First-principles data

At the HSE06 hybrid DFT level, Mo1 P2 (space group C2/m) shows a calculated bandgap energy of 0.00 eV. Measurements on Mo1 P2 (orthorhombic Cmc21) find a band gap of 0 eV (metallic, no gap).

According to HSE06+D3(BJ), Se2 V1 Zn1 (space group P-4m2) has a calculated bandgap energy of 0.00 eV.